DFT results

At the PBEsol level, Fe6CrGe6 (space group P6/mmm, #191) shows a volume of 12.9 A^3/atom. At the rev-vdW-DF2 level, SbSeI (antimony selenide iodide) (space group Pnma, #62) (+2.25% biaxial strain in the (001) plane) shows a volume of 32.9 A^3/atom. In the lab, unstrained SbSeI (Pnma) shows a volume of 31.15 Å³/atom (diffraction). At the SevenNet-0 (machine-learned potential) level, NiFeF6 (space group R-3, #148) (at 8 GPa) shows a volume of 10.6 A^3/atom. At the MACE-MPA-0 (machine-learned potential) level, W4GeC2As (space group P-6m2) shows a volume of 13.0 A^3/atom.